Calculated properties

## trigonal SnSi5C6 [P3m1, trigonal], -1.6% isotropic strain within the (0001) plane
DFT (PBEsol) results
atomic volume: 11 A^3/atom

## SnGe5O3Se3, sheet
DFT (PBEsol) results
remark: doubtful
CBM depth below vacuum: 3.7 eV

## α-Si3N4 [P31c, trigonal], under uniaxial strain of +0.8% in the [11-20] direction
GFN1-xTB (tight binding) results
effective mass of electrons: 0.84 m₀
experiment: Si3N4 (amorphous): electron mass = 0.5 m_e (film, approximate value)

## rhombohedral Ti2O3 [R-3c, rhombohedral]
SevenNet-l3i5 (machine-learned potential) results
atomic volume: 11 A^3/atom
experiment: volume = 10.53 Å³/atom (diffraction)